Computed values

With M06-SX, we obtain for AsGa<sub>4</sub>NPSb [I-4, #82] a computed lowest direct band-gap energy E<sub>dir</sub> of 1.681 eV.

With HSE06 hybrid DFT, we obtain for ferroelectric orthorhombic O<sub>2</sub>Zr (shear strain of +2.4% between the [001] and [010] directions) a computed lowest direct band-gap energy E<sub>dir</sub> of 5.627 eV. As measured, unstrained O2Zr (monoclinic, P21/c) has a smallest direct gap of 5.3 eV (electron energy loss spectroscopy).

With HSE06 hybrid DFT, we obtain for Cl<sub>2</sub>Cs [C2/m, #12] a computed lowest direct band-gap energy E<sub>dir</sub> of 4.109 eV.

With HSE06 hybrid DFT, we obtain for AgO<sub>3</sub>P [C2/m, #12] a computed lowest direct band-gap energy E<sub>dir</sub> of 2.317 eV.

With r2SCAN meta-GGA, we obtain for KLiNaSb [R3m, #160] a computed lowest direct band-gap energy E<sub>dir</sub> of 0.643 eV.

Calculations on CsO<sub>8</sub>S<sub>2</sub>Sc [P-3m1, #164] with PBE0-1/3+SOC yield a computed lowest direct band-gap energy E<sub>dir</sub> of 7.974 eV.

Calculations on LaYO3 [P-3m1] (at 2.5 GPa) with revM06 yield a computed lowest direct band-gap energy E<sub>dir</sub> of 7.290 eV.

Calculations on AgClSrTe [P4/nmm, #129] with MS2 yield a computed lowest direct band-gap energy E<sub>dir</sub> of 1.704 eV.